PET-OMat-S+D3(BJ) (machine-learned potential) run on HgZn2SSe2 in P1, triclinic finished: shear modulus (VRH average) = 22.70 GPa, modulus of elasticity (Hill average) = 60.51 GPa, Poisson's ratio ν_H in the Hill approximation = 0.333, longitudinal sound velocity v_l (polycrystalline) = 3.842 km/s, transverse wave speed c_T in a polycrystalline solid = 1.924 km/s, θ_D^el = 224.2 K
r2SCAN run on Nb14RuPt in Cmmm, neutral Nb vacancy (site 4 of 6), 32-atom cell, from the pure elements finished: defect formation energy = 2.8 eV
MS-B86bl run on Sn3Se4 in C2/m, (110) surface, 3.8 Å film finished: ionization potential (IP) = 5.1 eV
PBEsol run on MnAgIn2Se3S in Cm, monoclinic finished: atomic volume = 26 A^3/atom
r2SCAN run on ordered Zr0.8Ti0.2C in C2/m, monoclinic, substitutional Na on the Zr site (site 1 of 2), substitution level 1/12 finished: average DOS within approximately ±0.4 eV of the Fermi level = 0.294 states/eV per atom
r2SCAN run on Pt5AlSi in P4/mmm, tetragonal, substitutional Zn on the Al site, substitution level 1/4 finished: unit cell dimension a = 3.902 angstrom, c-axis lattice parameter = 6.936 angstrom, average distance from the dopant site to its 12 nearest neighbors = 2.789 angstrom, relative variation of the volume per atom = 0.174 %
rVV10 run on Mg2MnI4Br2 in C2/m, monoclinic finished: enthalpy of formation = -1.3 eV per atom
PBEsol run on UPtGe in Imm2, orthorhombic, (100) surface plane, 8.7-Å-thick slab finished: average DOS within approximately ±0.2 eV of the Fermi level = 2.132 states/eV per atom, spin polarisation of the electronic states near the Fermi level = 70.51 %, largest single-site spin moment (m_max) = 2.113 μ_B
PBEsol run on Ca4MgAg3 in P4/mmm, tetragonal, neutral Ag monovacancy (site 3 of 3), 32-atom supercell, referenced to the pure elements finished: defect formation energy = 0.7 eV
PBEsol run on In2GaTe2Se in I4mm, neutral Se-on-Ga antisite, 30-atom cell, from the pure elements finished: defect formation energy = 0.6 eV
HSE06 run on Ta2WCu, slab model of the (110) surface, thickness ≈ 9 Å finished: calculated E_gap = 0.0 eV
PET-OMat-S (machine-learned potential) run on ordered Cd0.8Zn0.2Se in R3m, rhombohedral finished: atomic volume = 29 A^3/atom
PET-OMat-S (machine-learned potential) run on MnFe3Ni4 in P2/m, monoclinic, neutral Fe monovacancy (next to 3 Fe, 1 Mn and 8 Ni), 32-atom supercell, referenced to the pure elements finished: defect formation energy = 1.7 eV
r2SCAN run on TaPtCuZn in F-43m, cubic, (110) surface plane, 13.0-Å-thick slab finished: nearest-neighbor distance averaged over all atoms = 2.567 angstrom, distance between the top and bottom atomic planes of the slab = 12.01 angstrom, shortest nearest-neighbor distance = 2.480 angstrom
HSE06 run on AgIn4AlSe8 in P-42m, neutral H interstitial, 28-atom cell, from the pure elements (remark: doubtful: it includes the strain energy of another functional's geometry) finished: defect formation energy = 1.4 eV
r2SCAN run on Ru3CoAl4 in P4/mmm, tetragonal, neutral Al monovacancy (8-fold site), supercell of 32 atoms finished: average nearest-neighbor outward relaxation at the defect site = -0.069 angstrom, largest displacement of a host atom = 0.098 angstrom
MVS run on V2GaC in P63/mmc, Y substituting for V, 6.25% Y finished: average DOS within approximately ±0.4 eV of the Fermi level = 0.528 states/eV per atom
r2SCAN+D3(BJ) run on In5GaSe3S3 in Cm, monoclinic, freestanding sheet, 1L finished: electron affinity χ = 4.3 eV
PBEsol run on MgHf4In5 in P4/mmm, tetragonal, neutral In on the Mg site, supercell of 40 atoms finished: average DOS within approximately ±0.4 eV of the Fermi level = 0.595 states/eV per atom
LDA run on NbV3O8 in Pm, monoclinic (remark: doubtful: it includes the strain energy of another functional's geometry) finished: enthalpy of mixing ΔH_mix from the Pnma end members VO2 and NbO2 = -2.768 meV atom⁻¹
r2SCAN run on TaNbWSi6 in Fmm2, orthorhombic, (100) surface plane, 6.9-Å-thick slab finished: surface energy = 2.2 J m-2
r2SCAN run on In4Al2P3As3 in Pmm2, orthorhombic, neutral As on the In site (site 3 of 4), 24-atom supercell, referenced to the pure elements finished: defect formation energy = 2.1 eV
WC run on PdRhSe3 in R-3, rhombohedral, substitutional Nb on the Rh site, substitution level 1/6 (remark: doubtful: it includes the strain energy of another functional's geometry) finished: ΔE_sub = -0.7 eV
r2SCAN run on Y3ScO6 in R-3, rhombohedral, substitutional Bi on the Y site, substitution level 1/12 finished: calculated maximum bandgap in the neighbourhood of the Fermi energy = 4.279 eV, calculated occupied-unoccupied gap = 4.279 eV
PBEsol run on Ca3Al2O6 (C3A) in I4/mmm, tetragonal, substitutional P on the O site (next to 1 Al), substitution level 1/30 finished: total spin magnetic moment of the cell = 1 μ_B, largest single-site spin moment (m_max) = 0.372 μ_B
HSE06 run on CdZn3Se4 in P-4m2 finished: calculated maximum bandgap in the neighbourhood of the Fermi energy = 2.015 eV, calculated occupied-unoccupied gap = 2.015 eV [experimental value: CdZn3Se4 (alloy, F-43m): band gap 2.46 eV (film, 15 K, photoluminescence)]
HSEsol run on rhombohedral barium bismuth oxide, (11-20) surface plane, 6.2-Å-thick slab finished: ionization potential (IP) = 5.9 eV
PET-OMAD-S (machine-learned potential) run on NbW4Mo2 in Fmm2, orthorhombic, (100) surface plane, 7.9-Å-thick slab finished: surface energy = 3.8 J m-2
r2SCAN run on ordered Ta0.25Nb0.75W0.75Mo0.25 in R3m, rhombohedral, neutral Mo on the Nb site (next to 6 Nb and 2 W), supercell of 32 atoms finished: average DOS within approximately ±0.4 eV of the Fermi level = 0.667 states/eV per atom
HISS run on NbS2F2 in P-1, triclinic, freestanding sheet, 2L finished: calculated E_g^dir = 3.351 eV
r2SCAN run on Pb2HgO2Cl2 in C2/m, (110) surface, 3.7 Å film finished: ionization potential (IP) = 6.0 eV
MS-PBEl run on Mg5HfAg4 in P4/mmm, tetragonal, (110) surface plane, 8.9-Å-thick slab finished: vacuum work function = 3.8 eV